Computed values

WC predicts that LaRu₂P₂ (I4/mmm) ((110)-plane biaxial strain: -2.4%) has a volume per atom of 16.6 Å³ per atom. PET-MAD-S 1.6+D3(BJ) (machine-learned potential) gives MoSTe (R3m) ((0001)-plane biaxial strain: -2.4%) a volume per atom of 20.3 Å³ per atom. PET-OMat-S (machine-learned potential) predicts that MoSiC₂ (P3m1) (+3% strain applied along the [0001] axis) has a volume per atom of 11.8 Å³ per atom. PET-OMat-S (machine-learned potential) gives Li₆CoMnN₄ (I222) ((001)-plane biaxial strain: -1.5%) a volume per atom of 8.8 Å³ per atom. PET-OMat-S (machine-learned potential) gives B2 titanium monoaluminide a volume per atom of 16.1 Å³ per atom. EAM (force field) predicts that Ni3Cu (I4/mmm) has a volume per atom of 11.1 Å³ per atom. SevenNet-0 (machine-learned potential) gives sodium potassium niobate (R3) a volume per atom of 13.3 Å³ per atom. PBE+U gives InFeO3 (Pm-3m) (remark: doubtful) a volume per atom of 11.4 Å³ per atom. In experiments on InFeO3 (P63/mmc), the volume is 11.67 Å³/atom (296 K, diffraction). rev-vdW-DF2 predicts that Ta2TiMoS8 (Pmm2) (+0.5% biaxial strain in the (010) plane) has a volume per atom of 19.1 Å³ per atom. EAM (force field) gives CoAg₂Cu (P2/m) ((010)-plane biaxial strain: -1.6%) a volume per atom of 14.4 Å³ per atom. MACE-MPA-0 (machine-learned potential) predicts that Sr₂ZrNbO₆ (P4/mmm) has a volume per atom of 14.2 Å³ per atom. r2SCAN meta-GGA gives LiAg₂Ga (Fm3̄m) a volume per atom of 15.6 Å³ per atom. GGA-PBEsol gives BaSnHf₂O₆ (P4/mmm) (at 2 GPa) a volume per atom of 14.0 Å³ per atom. GGA-PBEsol gives Pb₃Ge₅ (Pm) a volume per atom of 29.1 Å³ per atom. MACE-MPA-0+D3(BJ) (machine-learned potential) predicts that ceria (cerium(IV) oxide) (Fm3̄m) has a volume per atom of 13.3 Å³ per atom. In experiments on it, the volume is 13.18 Å³/atom (298 K, diffraction). GGA-PBE gives In (Pm-3m) a volume per atom of 28.9 Å³ per atom. In experiments on In (I4/mmm), the volume is 26.02 Å³/atom (diffraction).